Simulation summary

With r2SCAN, we obtain for SrB2C4 (Cmcm) a formation energy from the elements of -0.3 eV per atom.

Calculations on Ba2NiTaO6 (R3m, rhombohedral) with r2SCAN (remark: the magnetic order is undecided) yield a magnetic moment per atom of 0.1 μ_B/atom.

Calculations on La6Co5TeO18 (P21/c) with r2SCAN+U yield a shear modulus G of 68 GPa and a Young's modulus of 176 GPa.

In experiments on CeNiAl4 (Cmcm), the band gap is 0 eV (a metal, no gap). With PBE, we obtain for CeNiAl4 (Cmcm, orthorhombic) a calculated energy band gap of 0.0 eV.

Calculations on LaSI (Cmcm, orthorhombic) with PBE yield a formation energy from the elements of -1.9 eV per atom.

Calculations on ScInS2 (R-3m, rhombohedral) with r2SCAN yield a magnetic moment per atom of 0.0 μ_B/atom.

With HSE06, we obtain for Li3SbS3 (R3c, rhombohedral) a calculated energy band gap of 3.3 eV.

Calculations on TlAlTe2 (I4/mcm, tetragonal) with HSE06 yield a calculated energy band gap of 1.1 eV.

Calculations on TlBiFe2O5 (P4/mmm, tetragonal) with r2SCAN+U yield a volume of 13 Å3/atom.

With HSE06, we obtain for Na3Co(BO3)2 (P-1, triclinic) a calculated energy band gap of 2.5 eV.

With r2SCAN+rVV10, we obtain for BaTaO2F3 (P21, monoclinic) a bulk modulus B of 55 GPa.

With r2SCAN+rVV10, we obtain for TlMgScS3 (P2/m) a bulk modulus B of 64 GPa.